With r2SCAN, we obtain for PdHg2 [#123] a formation enthalpy of -0.18 eV atom⁻¹. In experiments on KHSe (R-3m), the formation enthalpy is -35.9 kcal/mol (298 K). With r2SCAN+rVV10, we obtain for KHSe [R3m] a formation enthalpy of -0.82 eV atom⁻¹. Calculations on KMgRhF6 [#146] (no spin) with rev-vdW-DF2 yield a formation enthalpy of -2.58 eV atom⁻¹. In the lab, TlAgSe (Pnma) shows a formation enthalpy of -74.3 kJ/mol, or -0.2567 eV/atom (298 K, EMF). Calculations on TlAgSe [#62] with r2SCAN yield a formation enthalpy of -0.31 eV atom⁻¹. Calculations on Dion–Jacobson layered perovskite CsBa2Nb3O10 with r2SCAN yield a formation enthalpy of -3.05 eV atom⁻¹. With r2SCAN+rVV10, we obtain for Na2CrSe2 [Ibam] a formation enthalpy of -0.97 eV atom⁻¹. Calculations on LuOAt [#12] with r2SCAN+D4 yield a formation enthalpy of -2.81 eV atom⁻¹. With r2SCAN, we obtain for Th5ScSi4 [#83] a formation enthalpy of -0.69 eV atom⁻¹. Calculations on AuZn2 [Fd-3m] with r2SCAN yield a formation enthalpy of -0.10 eV atom⁻¹. With r2SCAN, we obtain for AgBiO2 [#11] a formation enthalpy of -0.85 eV atom⁻¹. Calculations on ordered Sn0.5Ge0.5Se [#26] with r2SCAN+rVV10 yield a formation enthalpy of -0.34 eV atom⁻¹. Calculations on AcMgGeH [P-6m2] with HSE06 yield a formation enthalpy of -0.72 eV atom⁻¹.